Computed values

When pyrochlore Mn$_{2}$In$_{2}$O$_{7}$ is calculated with r2SCAN+rVV10, the bulk modulus is 230 GPa. As measured, Mn2In2O7 (Fd-3m) has a bulk modulus of 240 GPa (powder, high-pressure X-ray diffraction).

When Ba$_{3}$In$_{2}$O$_{6}$ (I4/mmm) is calculated with r2SCAN+rVV10, the bulk modulus is 104 GPa.

We ran r2SCAN+U on Ba$_{2}$CoO$_{4}$ (P2$_{1}$/c) and found that its bulk modulus is 65 GPa.

We ran r²SCAN on BaGe3 (P63/mmc) and found that its bulk modulus is 36 GPa.

When SrAu$_{2}$O$_{4}$ (I4$_{1}$/a) is calculated with r²SCAN, the bulk modulus is 109 GPa.

When Cr2SnTeO8 (Cmmm) is calculated with r2SCAN+U, the bulk modulus is 215 GPa.

When Pd$_{6}$Au$_{5}$Ge (Immm) is calculated with r²SCAN, the bulk modulus is 160 GPa.

We ran r²SCAN on BaSrMgWO$_{6}$ (F$\bar{4}$3m) and found that its bulk modulus is 140 GPa.

We ran r²SCAN on NaMg$_{4}$Ag$_{5}$ (P4/mmm) and found that its bulk modulus is 53 GPa.

When AuTaO$_{4}$ (P$\bar{1}$) is calculated with r2SCAN+U, the bulk modulus is 117 GPa.

When Na3InF6 (P21/c) is calculated with r²SCAN, the bulk modulus is 46 GPa.

When Ho2O2(SO4) (C2/c) is calculated with r2SCAN+rVV10, the bulk modulus is 146 GPa.

When YScSb (P4/nmm) is calculated with r2SCAN+rVV10, the bulk modulus is 76 GPa.

When Ti$_{3}$Ir$_{2}$In$_{3}$ (P$\bar{6}$2m) is calculated with r²SCAN, the bulk modulus is 150 GPa.

When TiCuSn (P6$_{3}$mc) is calculated with r2SCAN+rVV10, the bulk modulus is 107 GPa.

When CaCu$_{2}$O$_{3}$ (Pmmn) is calculated with r2SCAN+U, the bulk modulus is 64 GPa.

When RuCu$_{2}$Zn$_{5}$ (I4/mmm) is calculated with r²SCAN, the bulk modulus is 146 GPa.

We ran r2SCAN+U on Sr2V3O8 (C2/m) and found that its bulk modulus is 118 GPa.

We ran r2SCAN+rVV10 on KPtAg (Imma) and found that its bulk modulus is 79 GPa.

We ran r²SCAN on Li2HgSiTe4 (I-42m) and found that its bulk modulus is 29 GPa.

When ScNbRu2 (Fm-3m) is calculated with r²SCAN, the bulk modulus is 208 GPa.

We ran r²SCAN on MgP2 (I4122) and found that its bulk modulus is 50 GPa.

When Ni2MnTe3 (P63/mmc) is calculated with r2SCAN+rVV10, the bulk modulus is 66 GPa.

When Ca10Al6Ge9 (R-3m) is calculated with r²SCAN, the bulk modulus is 53 GPa.

When ZrReGe (P$\bar{6}$2m) is calculated with r²SCAN, the bulk modulus is 210 GPa.

We ran r2SCAN+rVV10 on AgZnGaTe3 (Cm) and found that its bulk modulus is 50 GPa.

When Na$_{2}$Mg$_{5}$In$_{3}$ (I4/mmm) is calculated with r2SCAN+rVV10, the bulk modulus is 30 GPa.

We ran r2SCAN+rVV10 on KPrTe$_{2}$ (R$\bar{3}$m) and found that its bulk modulus is 30 GPa.

When Pd2Te (Pnma) is calculated with r²SCAN, the bulk modulus is 111 GPa.

When SrMnBiF (P4/nmm) is calculated with r²SCAN, the bulk modulus is 46 GPa.

We ran r²SCAN on KGd$_{2}$CuS$_{4}$ (Cmcm) and found that its bulk modulus is 56 GPa.

When Pr$_{2}$CF$_{2}$ (P$\bar{3}$m1) is calculated with r2SCAN+rVV10, the bulk modulus is 114 GPa.